Computed values

r2SCAN gives YSi$_{2}$ (space group #139) a resistivity times mean free path, ρλ (in the basal plane) of 17.14 10⁻¹⁶ Ω m² and a resistivity times mean free path, ρλ (along c) of 12.76 10⁻¹⁶ Ω m².

PBEsol predicts that Ru$_{3}$Ta$_{2}$Ti (space group #123) has a formation energy of -0.45 eV/atom.

PBE predicts that zinc-blende AlP (space group F-43m) (-1% biaxial strain in the (001) plane) has a volume of 20.6 Å³/atom.

MACE-MPA-0 (machine-learned potential) gives NaTl-type GaLi a volume of 15.2 Å³/atom. In experiments on it, the volume is 14.67 Å³/atom (diffraction).

PBEsol predicts that chalcopyrite InCuTe$_{2}$ (at 6 gigapascals) has a calculated band gap of 0.37 eV. In the lab, InCuTe2 (chalcopyrite, I-42d) at ambient pressure shows a band gap of 0.95 eV (298 K).

PBEsol predicts that zinc-blende BP (space group #216) (biaxially strained by +3% in the (001) plane) has a lowest optical phonon at the zone centre (negative if imaginary) of 771.2 cm⁻¹, a mean electronic relative permittivity of 9.380, a long-wavelength refractive index (mean over directions) of 3.063 and a birefringence (extraordinary less ordinary index) of -0.111. When unstrained BP (F-43m) is measured, the electronic permittivity is 7.8 (300 K). When unstrained BP (zincblende, F-43m) is measured, the refractive index is 3.1 (visible range).

PW91 predicts that HfC$_{2}$ (space group #191) (lattice parameters set to HfB$_{2}$ values) has a density of states within about 0.2 eV of the Fermi level of 0.307 states/eV per atom and a mean Fermi velocity of 7.946 10⁵ m/s.

PBEsol gives Pt (space group #225) (+3.6% [110]/[001] shear strain) a mean distance to the nearest neighbour of 2.735 Å, a shortest distance from Pt to its first shell of neighbours of 2.735 Å and a longest distance from Pt to its first shell of neighbours of 2.806 Å.